Within GGA-PBE, In3GaAl2As2Sb4 in #8 is found to have a density of 4.953 g/cm³, a mean distance to the nearest neighbour of 2.637 Å, a lattice constant a of 16.46 Å, a lattice constant b of 4.434 Å, a lattice constant c of 10.54 Å and a β of the conventional cell of 105.7 °.
Within LDA, a zinc atom occupying a cobalt lattice site in skutterudite cobalt triphosphide (25% Zn substitution) (remark: doubtful) is found to have a density of states within about 0.4 eV of the Fermi level of 0.250 states/eV per atom.
Experiment gives GdN (Fm-3m) a formation enthalpy of -331 kJ/mol (rock salt). NaCl-type gadolinium nitride was studied in SevenNet-l3i5 (machine-learned potential), where its formation energy equals -1.6 eV/atom.
Within GGA-PBEsol, the (100) surface of Ti3Cr2N5 in C2/m (17.0 Å film) is found to have a surface energy of 2.7 J/m2.
Within GGA-PBE, a thin (100)-oriented layer of iron carbide (≈8 Å thick, Fe → Co substitution at the outermost Fe sites) is found to have a density of states within about 0.2 eV of the Fermi level of 0.896 states/eV per atom, a spin polarisation near the Fermi level of -37.86 % and a largest spin moment on one atom of 2.631 μB.
Within PET-MAD-S 1.6 (machine-learned potential), ordered AlP0.75Sb0.25 in #38 is found to have a formation energy of -0.5 eV/atom.
As measured, CdTe (P63mc) has a band gap of 1.47 eV (film, UV-Vis absorption). Within WC, wurtzite cadmium telluride is found to have a calculated smallest direct gap of 0.492 eV.
Within GGA-PBE, a neutral tellurium-site vacancy (site 1 of 3) in WMoSeTe3 in #156 (24-atom supercell, elemental reference states) (remark: doubtful: it includes the strain energy of another functional's geometry) is found to have a formation energy of 2.1 eV.